Simulation summary

pyrophanite (manganese(II) titanate) by DFT-PBEsol => hole eff. mass (directional harmonic avg.) 2.292 mₑ, maximum atom-resolved spin moment 4.228 μB; vs measured: ordered moment 4.529 μB (for Mn, 5 K, neutron powder diffraction)